- CsBa<sub>2</sub>PI<sub>2</sub> in P-6m2, on the lattice of CsBa2PBr2: PBEsol+D3(BJ) (remark: doubtful) reciprocal of the direction-averaged inverse hole effective mass 1.390 m0
- indium gallium aluminum phosphide (InGaAlP<sub>3</sub>) in P3m1, started as P3m1 (form 1): DFT-PBE E<sub>f</sub> -0.4 eV/atom
- strontium titanium tin oxide (Sr<sub>2</sub>TiSnO<sub>6</sub>) in I4/m, -4.5% biaxial strain in the (100) plane: rigid-ion Morse (force field) (remark: doubtful) E<sub>strain</sub> 58.65 meV/atom, half-trace of the in-plane stress tensor (compression negative) -17.58 GPa
- CsPbI<sub>2</sub>Br in Pmmm, started as Pmmm: DFT-PBEsol volume 44 Å^3/atom; vs experiment: CsPbI2Br (P21/m): volume 48.16 Å³/atom (295 K, diffraction)